Computed values

Calculations on AgHg$_{8}$Cd$_{7}$Se$_{8}$S$_{8}$ (P1) with r²SCAN+rVV10 yield a ρ$_{calc}$ of 6.57 g/cm3, an energy above the convex hull of competing phases of 54 meV/atom, an atomization energy per atom of 2.44 eV per atom and a DOS at the Fermi level of 0.27 per eV per atom. With r²SCAN+rVV10, we obtain for YPS$_{4}$ (I4$_{1}$/acd) a shear modulus μ of 26 GPa and a Young's modulus of 66 GPa. With r2SCAN, we obtain for the (11$\bar{2}$2) YZrNi$_{8}$B$_{2}$ surface (P6/mmm) (no spin) a work function of 4.2 eV. With r²SCAN0, we obtain for SrZr7SbO16 (P1) a calculated energy gap of 2.9 eV. Calculations on Fe$_{8}$Pt (I4/mmm) with r2SCAN yield a net spin moment of 2.5 μB per atom. With r2SCAN, we obtain for the (001) MnTaNbO$_{6}$ surface (P2$_{1}$2$_{1}$2) a surface formation energy of 1.1 J/m^2. With r2SCAN, we obtain for the (010) Zr$_{3}$RhS surface (Cmcm) a surface formation energy of 1.4 J/m^2. Calculations on ScSi$_{2}$ (Cmcm) with r2SCAN yield a shear modulus μ of 74 GPa and a Young's modulus of 176 GPa. With r²SCAN+rVV10, we obtain for half-Heusler YNiBi (F-43m) a ρ$_{calc}$ of 8.94 g/cm3, an energy above the convex hull of competing phases of 4 meV/atom and an atomization energy per atom of 4.68 eV per atom. Calculations on fresnoite (Ba$_{2}$TiSi$_{2}$O$_{8}$) with HSE06 yield a calculated energy gap of 5.8 eV. Calculations on AlMo$_{4}$Se$_{8}$ (F$\bar{4}$3m) with r2SCAN yield a ρ$_{calc}$ of 6.43 g/cm3, an energy above the convex hull of competing phases of 8 meV/atom and an atomization energy per atom of 4.31 eV per atom. Calculations on La3AsS3 (P213) with r2SCAN yield a cell volume per atom of 25 Å³/atom. Calculations on Ru$_{3}$Te$_{8}$ (R$\bar{3}$) with r2SCAN yield a ρ$_{calc}$ of 8.00 g/cm3, an energy above the convex hull of competing phases of 95 meV/atom, an atomization energy per atom of 3.60 eV per atom and a DOS at the Fermi level of 0.58 per eV per atom. With r2SCAN, we obtain for ZrGeSi (Cmcm) a cell volume per atom of 18 Å³/atom. Calculations on Ga$_{2}$TiO$_{5}$ (Pnnm) with r2SCAN yield a formation enthalpy of -2.5 eV per atom. Calculations on Ca$_{3}$IrO$_{6}$ (R$\bar{3}$) with r2SCAN yield a ρ$_{calc}$ of 4.91 g/cm3, an energy above the convex hull of competing phases of -48 meV/atom and an atomization energy per atom of 5.41 eV per atom. With PET-MAD, on structures that it relaxed and DFT didn't, we obtain for the (100) Ti$_{3}$V$_{3}$Ge$_{5}$ surface (C2/m) (remark: on (100), with the saddle 0.34 eV below the gas) an energy barrier for dissociating gaseous H$_{2}$O on the surface from a machine learning force field (MLFF), with structures optimised by the same model of 0.00 eV. With r2SCAN, we obtain for Ca2ZnAs2 (Ibam) a net spin moment of 0.0 μB per atom. Calculations on Mg$_{3}$Te$_{2}$Se (Cc) (against: CdTe) with DD-RSH-CAM yield a calculated DD-RSH-CAM band gap of 3.88 eV. Calculations on the S$_{\mathrm{i}}$ defect in In$_{2}$Te (P$\bar{3}$m1) with r²SCAN+rVV10 yield an E$_{b}$ of one added S atom of 0.15 eV, an effective volume of one added sulfur atom of 43.5 Å³ and a change in total cell magnetisation on addition of one sulfur atom of 0.00 μ_B. With r²SCAN+U, we obtain for the neutral Vac$_{\mathrm{Cr}}$ defect in Mn$_{3}$Cr(PO$_{4}$)$_{4}$ (Pm) (Cr-rich) a formation enthalpy of 9.9 eV. With r2SCAN, we obtain for the (114) LaVO$_{4}$ surface (I4$_{1}$/a) a surface formation energy of 0.8 J/m^2. With HSE06, we obtain for Mn2TeO6 (P42/mnm) a calculated energy gap of 2.3 eV. With r2SCAN, we obtain for Zr7Pt10H (Cmce) (no spin) a ρ$_{calc}$ of 13.85 g/cm3, an atomization energy per atom of 6.60 eV per atom and a DOS at the Fermi level of 0.557 per eV per atom. With r2SCAN, we obtain for the (041) Ag$_{5}$Au$_{2}$Al surface (Pbam) a surface formation energy of 0.9 J/m^2. With r2SCAN, we obtain for VZn$_{2}$Al (P4/mmm) a calculated energy gap of 0.0 eV. Calculations on La$_{2}$W$_{3}$O$_{12}$ (Pbcn) with r2SCAN yield a ρ$_{calc}$ of 4.15 g/cm3, an energy above the convex hull of competing phases of 49 meV/atom and an atomization energy per atom of 6.69 eV per atom. Experiment gives La2W3O12 (C2/c) a density of 6570 kg/m³, or 6.57 g/cm³. With HSE06 with spin-orbit coupling, we obtain for HgGaSbTe (R3m) an energy gap E$_{g}$ from HSE06 with spin-orbit interaction of 0.00 eV and a signed inversion gap at the HSE06 level (positive if normal, negative if inverted) of -0.04 eV. With r²SCAN+rVV10, we obtain for ZnSnSb2 (I-42d) (remark: without spin-orbit coupling) a calculated energy gap of 0.2 eV. Measurements on it find a band gap of 0.4 eV. Calculations on Ir$_{5}$Sn$_{7}$ (I4mm) with r2SCAN yield a calculated energy gap of 0.0 eV. With r²SCAN+rVV10, we obtain for the (0001) RbScO$_{2}$ surface (R$\bar{3}$m) a surface formation energy of 0.8 J/m^2. Calculations on the Ga$_{\mathrm{Ti}}$ defect in geikielite (MgTiO$_{3}$) with r²SCAN, against HSE06's band edges yield an acceptor level above the VBM of 1.31 eV and a deepest defect energy level (above the VBM or below the CBM, whichever is closer) of 1.31 eV.